AuC$_2$N$_3$ (space group Cmcm, no. 63), -2.4% biaxial strain in the (001) plane by HSE06+D3 -> lattice constant a 3.466 Å, lattice constant b 6.027 Å, lattice constant c 16.70 Å, density 5.007 g/cm³, mean distance to the nearest neighbour 1.312 Å, shortest distance from Au to its first shell of neighbours 1.956 Å
LiBC4N4 (space group P-43m) by DFT-r2SCAN -> lattice constant a 5.490 Å, density 1.223 g/cm³, mean distance to the nearest neighbour 1.280 Å; vs experiment: a = 5.476 Å (cubic), density = 1.228 g/cm³ (cubic, calculated from X-ray cell)
InAl$_2$Te$_3$ (space group C2/m, no. 12) by r²SCAN+D3(BJ) -> lattice constant a 18.44 Å, lattice constant b 4.141 Å, lattice constant c 10.81 Å, density 4.622 g/cm³, mean distance to the nearest neighbour 2.631 Å, β of the conventional cell 106.2 °
SnPbGe$_3$Si$_3$ (space group Pm, no. 6) by DFT-PBEsol -> lattice constant a 7.169 Å, lattice constant b 4.135 Å, lattice constant c 7.171 Å, density 5.222 g/cm³, mean distance to the nearest neighbour 2.484 Å, β of the conventional cell 110.0 °
SrCu2SiS4 (space group I-42m), +1.2% biaxial strain in the (001) plane by DFT-r2SCAN -> lattice constant a 6.282 Å, lattice constant c 8.019 Å, density 3.893 g/cm³, mean distance to the nearest neighbour 2.304 Å, shortest distance from S to its first shell of neighbours 2.130 Å, longest distance from S to its first shell of neighbours 2.399 Å; vs experiment: unstrained SrCu2SiS4 (trigonal): density = 3.825 g/cm³ (from X-ray cell)
RuAlCl$_6$ (space group R-3m, no. 166), -2% uniaxial strain along [0001] by r²SCAN+rVV10 (remark: not the ground state) -> lattice constant a 11.95 Å, lattice constant c 5.792 Å, density 2.368 g/cm³, mean distance to the nearest neighbour 2.326 Å, shortest distance from Cl to its first shell of neighbours 2.322 Å, longest distance from Cl to its first shell of neighbours 2.354 Å
wurtzite gallium monoarsenide (space group P6$_3$mc, no. 186), +3% biaxial strain in the (11-20) plane by DFT-HSE06 -> lattice constant a 4.084 Å, lattice constant c 6.797 Å, density 5.002 g/cm³, mean distance to the nearest neighbour 2.479 Å, shortest distance from As to its first shell of neighbours 2.479 Å, longest distance from As to its first shell of neighbours 2.530 Å; vs experiment: unstrained GaAs (F-43m): density = 5.32 g/cm³ (semi-insulating); unstrained GaAs (P63mc): a = 3.989, c = 6.564 Å (powder)
AlGa$_3$N$_3$P (space group Cm, no. 8) by DFT-r2SCAN -> lattice constant a 12.33 Å, lattice constant b 3.335 Å, lattice constant c 5.754 Å, density 4.869 g/cm³, mean distance to the nearest neighbour 1.995 Å, β of the conventional cell 117.0 °